First-principles data

SnAuLa3Se7 in No. 173
functional: r2SCAN+rVV10
field gradient Vzz (Au): 36.1 ×10²¹ V/m²
field gradient's asymmetry (Au): 0.00

Mg5VO6 in C2/m
functional: r2SCAN+SOC
magnetic anisotropy constant: 0.011 MJ/m³
magnetic anisotropy energy: 0.0076 meV per magnetic atom

IrMn4Hf5 in No. 123, iridium-193 Mössbauer spectra
functional: r2SCAN
quadrupole splitting (Ir): -2.75 mm/s
field gradient Vzz (Ir): -17.8 ×10²¹ V/m²
field gradient's asymmetry (Ir): 0.00

ZnCu2GeSe2S2 in No. 42
functional: GW (G₀W₀@r2SCAN)
theoretical least direct gap: 1.11 eV
theoretical band gap with spin-orbit coupling: 1.10 eV
theoretical least direct gap with spin-orbit coupling: 1.10 eV
experimental value: ZnCu2GeSe2S2 (alloy, I-4): band gap 1.69 eV (film, external quantum efficiency edge)

SnRhCa4 in No. 15
functional: r2SCAN
resistivity times mean free path along worst axis: 76.4 ×10⁻¹⁶ Ω m²

GeTe (110) [Fm-3m] grown on CaZrO3 (001) [Pnma]
functional: r2SCAN+rVV10 with HSE06 band edges
remark: this method missed its lab check
conduction offset (film less substrate): -1.41 eV

GaAgTeSe in No. 9
functional: GW (G₀W₀@r2SCAN)
theoretical least direct gap: 1.49 eV
theoretical band gap with spin-orbit coupling: 1.40 eV
theoretical least direct gap with spin-orbit coupling: 1.40 eV

In3Ir2Ba in No. 63
functional: r2SCAN
quadrupole coupling size (Ir): 362 MHz
highest NQR line (Ir): 181 MHz

Zn2CuPtBa4 in No. 38
functional: r2SCAN+rVV10
nearest neighbours (Cu–Zn): 2.58 Å
nearest neighbours (Pt–Zn): 2.59 Å
nearest neighbours (Ba–Pt): 3.30 Å
nearest neighbours (Ba–Cu): 3.35 Å

Sr4GeSb in No. 15
functional: r2SCAN
field gradient Vzz (Ge): 12.8 ×10²¹ V/m²
field gradient's asymmetry (Ge): 0.31
quadrupole coupling size (Ge): 60.6 MHz
highest NQR line (Ge): 10.0 MHz
field gradient Vzz (Sb): 6.65 ×10²¹ V/m²
field gradient's asymmetry (Sb): 0.88

Nb13CuO33 in No. 12, titanium on the niobium site, 4i site, fractional coordinates 0.29, 0, 0.87, growth regime where this defect forms most readily
functional: r2SCAN with HSE06 band edges
remark: further charges may be stable; By its imaginary polar vibration the perfect crystal would distort at 0 K, and these numbers are for the undistorted form
formation energy with Fermi level in mid gap: 0.43 eV

rock-salt lithium iodide
functional: r2SCANh
highest phonon at Γ with LO-TO splitting: 278 cm⁻¹
LO phonon at Γ: 278 cm⁻¹

InAs0.375P0.3125Sb0.3125/InAs0.25P0.375Sb0.375 on GaSb(001)
functional: HSE06+SOC
electron barrier from the first layer into the second: 0.085 eV
theoretical first layer's gap: 0.309 eV

rubidium metaborate (RbBO2) in No. 167, T/K = 300
functional: r2SCAN
frequency below which heat is carried in 100 nm grains (50%): 42 cm-1
frequency below which heat is carried in 100 nm grains (90%): 115 cm-1

Co2Ir in C2/m
functional: r2SCAN+SOC
orbital moments (spins along [1 0 0.89], Ir): 0.065 μB
orbital moments (spins along b, Ir): 0.081 μB

Zn3Li4NaF12 in No. 204
functional: HSE06
sizes of the largest moments within atomic spheres (Zn): 0.11 μB

zirconium silicate (ZrSiO4) in No. 141, zirconium-on-silicon antisite defect, optimal growth conditions for forming the defect
functional: r2SCAN with HSE06 band edges
formation energy with Fermi level at valence band top (charge +4): 0.68 eV
formation energy with Fermi level at valence band top (charge +3): 0.53 eV

Ga2IrRuCa in No. 129, iridium-193 Mössbauer spectra
functional: r2SCAN
quadrupole splitting (Ir): -2.24 mm/s
field gradient Vzz (Ir): -14.5 ×10²¹ V/m²
field gradient's asymmetry (Ir): 0.00

CuAu-ordered In0.5Ga0.5P, cerium on the indium site, optimal growth conditions for forming the defect
functional: r2SCAN with HSE06 band edges
remark: further charges may be stable
formation energy with Fermi level in mid gap: 2.46 eV

ZrTi5 in P-62m
functional: r2SCAN
electrons outside the atoms per formula unit: 0.28

AlGaN2 (100) [Pmc21] [wurtzite (11-20)] covered by Pd3S (001) [Cmcm]
functional: r2SCAN+rVV10
remark: this method failed a lab check: work of separation
work of separation: 1.38 J/m²

Au2Rb2SeS in No. 38, gold-197 Mössbauer spectra
functional: r2SCAN+rVV10
quadrupole splitting (Au): -5.50 mm/s
field gradient Vzz (Au): -51.8 ×10²¹ V/m²
field gradient's asymmetry (Au): 0.09

Sc2Pr2BaO7 in No. 136, lanthanum on the barium site, optimal growth conditions for forming the defect
functional: r2SCAN with HSE06 band edges
remark: further charges may be stable
formation energy with Fermi level at valence band top (charge +1): -3.67 eV

Tl6MoBr12 in P-1
functional: r2SCAN+rVV10
sizes of spin moments (with spin-orbit coupling, Mo): 1.33 μB

ThPSe in No. 129, p-type carriers
functional: r2SCAN+SOC
remark: The undoped crystal's own electrons and holes change the coefficient by 10 μV/K or more up to 10²¹ per cm³ at 300 K, up to 10²¹ at 600 K and up to 10²¹ at 900 K, and the second set's often at heavier doping and lower temperature too. Those values hang on the overlap, and on giving electrons and holes the same relaxation time. r2SCAN can close a real gap
Seebeck coefficient at 900 K (doping 1e+18 per cm³): 3 μV/K
Seebeck coefficient at 900 K (doping 1e+19 per cm³): 3 μV/K
Seebeck coefficient at 900 K (doping 1e+20 per cm³): 3 μV/K
Seebeck coefficient at 900 K (doping 1e+21 per cm³): 3 μV/K

I41md NbAs(001) on I4/mmm In(001)
functional: r2SCAN+rVV10
remark: the work of separation and contact potential missed their lab checks
work of separation: 0.95 J/m²
contact potential: 0.32 eV

C4H5LiO2 in No. 15, p-type carriers
functional: HSE06+SOC
Seebeck coefficient at 600 K (doping 1e+21 per cm³): 115 μV/K

IrBiI6 in No. 5
functional: r2SCAN+rVV10
quadrupole coupling size (Ir): 47.0 MHz
highest NQR line (Ir): 26.9 MHz

Ta3Bi7O18 in No. 1, oxygen interstitial, optimal growth conditions for forming the defect
functional: r2SCAN with HSE06 band edges
remark: further charges may be stable
formation energy with Fermi level at valence band top (charge -1): 3.18 eV
formation energy with Fermi level at valence band top (charge -2): 4.06 eV

LaAuSnTe3 in P21/m, 197Au Mössbauer spectrum
functional: r2SCAN+rVV10
quadrupole splitting (Au): 0.49 mm/s
field gradient Vzz (Au): 4.10 ×10²¹ V/m²
field gradient's asymmetry (Au): 0.87

Au5PtPd4 in No. 2
functional: r2SCAN
field gradient Vzz (Pt): 2.20 ×10²¹ V/m²
field gradient's asymmetry (Pt): 0.83

ordered Ba0.8Sr0.2Te in No. 166, p-type carriers
functional: r2SCAN+SOC
highest power factor over relaxation time (with a coefficient of at least 100 microvolt per K, 600 K): 13 ×10¹⁰ W/(m K² s)